DFT results

- SnSiGe2 in Pm, Sb substituting for Ge (site 4 of 6), 16.7% Sb: r2SCAN meta-GGA lattice constant a 7.298 Å, lattice constant b 4.175 Å, lattice constant c 10.27 Å, mean distance from the doped site to its 4 nearest neighbours 2.798 Å, change in volume per atom 4.619 %
- rhombohedral ZrMoS4 in R3m, rhombohedral, Ta incorporated on the Zr sublattice, 1 in 4: GFN1-xTB (tight binding) density of states within about 0.4 eV of the Fermi level 0.260 states/eV per atom
- orthorhombic TiNbSi2(010) slab in Cmmm, orthorhombic, 9.0 Å film: DFT-LDA density of states within about 0.2 eV of the Fermi level 0.715 states/eV per atom
- tetragonal LaCuGa3 in I4mm, tetragonal, Co incorporated on the Cu sublattice, 1 in 5: r2SCAN+rVV10 density of states within about 0.4 eV of the Fermi level 0.348 states/eV per atom
- monoclinic GaAlN2 in Cm, monoclinic, Zn incorporated on the Ga sublattice (site 1 of 2), 1 in 8: DFT (PBE) lattice constant a 11.67 Å, lattice constant b 3.169 Å, lattice constant c 5.501 Å, mean distance from the doped site to its 4 nearest neighbours 2.022 Å, change in volume per atom 0.381 %
- orthorhombic MoSSe in Imm2, orthorhombic, two-dimensional crystal, 2 layers: SCAN ionization potential 5.40 eV
- SiGe in C2/c, (110) surface, 9.9 Å film, hydrogen-capped: DFT (PBEsol) electron affinity 3.47 eV
- hexagonal MnSb in P6_3/mmc, hexagonal: DFT (PBE) density of states within about 0.4 eV of the Fermi level 0.797 states/eV per atom, spin polarisation near the Fermi level -29.42 %, largest spin moment on one atom 2.932 μB [observed: ordered moment = 3.3 μB (NiAs type, powder, for Mn, 293 K, magnetic form factor extrapolated to zero scattering vector, neutron diffraction)]
- TlSe-type TlInTe2(101) slab in I4/mcm, tetragonal, 8.1 Å film: DFT-LDA theoretical smallest direct gap 0.972 eV
- Bi3SbTe6, two-dimensional crystal: DFT (PBE) ionization potential 5.28 eV
- rock-salt WC: DFT (PBEsol) volume 10.3 Å³ per atom [observed: WC (P-6m2): volume = 10.38 Å³/atom (300 K, diffraction)]
- trigonal CdZnS2 in P3m1, trigonal: SevenNet-0+D3(BJ) (machine-learned potential) volume 22.2 Å³ per atom
- tetragonal PbWS4(001) slab in I4_1/a, tetragonal, 3.9 Å film: DFT-LDA ionization potential 5.94 eV
- tetragonal ZnHf2N3I in P4/mmm, tetragonal: DFT (PBEsol) volume 14.7 Å³ per atom
- CsBiF6 in R-3, (11-20) surface, 8.0 Å film: DFT (PBE) theoretical band gap 3.17 eV
- orthorhombic PtPdSi2(110) slab in Pmc2_1, orthorhombic, 9.2 Å film: DFT (PBE) density of states within about 0.2 eV of the Fermi level 0.353 states/eV per atom